Crystal	Symmetry	System	experimental value	Functional	Remark	Calculated smallest direct gap [eV]
K2AcSbS4	#10	-	-	DFT (r2SCAN)	-	1.932
Mg6SO3Se2	#1	at 6 GPa	-	evGW0@r²SCAN	-	4.955
BaAl2S4	#66	-	BaAl2S4 (cubic, Pa-3): band gap 4.1 eV	DFT (PBEsol)	-	3.670
CsZnSb	#187	-	-	DFT (PBEsol)	-	0.567
Zn4SSe3	#156	-	-	HISS+SOC	-	2.841
K4GaBr5	#79	-	-	hybrid DFT (HSE06)	-	4.350
SrO2	#63	+1% biaxial strain in the (001) plane	-	hybrid DFT (HSE06)	-	4.721
CsLaO2	#194	-	-	SCAN+rVV10	-	3.364
wurtzite CdSe	#186	-2% biaxial strain in the (10-10) plane	CdSe (P63mc): band gap 1.75 eV (n-type)	DFT (PBEsol)	-	0.524
Sr2TlIO6	#146	-	-	AM05	-	2.548
LaAlTa2O8	Imm2	-	-	TASK	-	4.267
Sr2AuBiO6	C2/m	+0.8% biaxial strain in the (010) plane	-	HISS	-	3.641
scheelite-type BaWO4	-	-	-	B3LYP	-	6.682
LiO	#189	+2% uniaxial strain along [1-100]	unstrained LiO (P63/mmc): optical gap 3.0 eV (powder, 295 K, UV/Vis diffuse reflectance)	DFT (LDA)	-	3.052
2H-WSe2	#194	+1% uniaxial strain along [11-20], other dimensions held	WSe2 (P63/mmc): smallest direct gap 1.69 eV (as the energy of the A exciton, extrapolated to 0 K, by reflectance contrast spectroscopy, on a flake 20 nm thick)	HSEsol	-	1.855
Sn3P4	#215	-	-	GW (G0W0@HSE06)	-	1.692
lautite (CuAsS)	-	-	-	hybrid DFT (HSE06)	doubtful	0.978
Pb3SnS4	#38	-	-	r²SCAN-L	-	1.203
BaY2O4	#63	on the lattice of BaLa2O4	-	HSEsol	-	4.503
Bi4Se3O4	#38	-	-	optB86b-vdW	-	0.870
ZrTiSe4	P2/m	+3% biaxial strain in the (100) plane, other dimensions held	-	r²SCAN+D3(BJ)	-	0.301
Na3In2GaO6	#162	+2% uniaxial strain along [0001]	-	hybrid DFT (HSE06)	-	3.725
NiO2F2	#2	+1.2% uniaxial strain along [010]	-	MS-B86bl	-	1.062
Sr2AlNbO6	#87	-2.4% uniaxial strain along [110]	-	hybrid DFT (HSE06)	-	4.575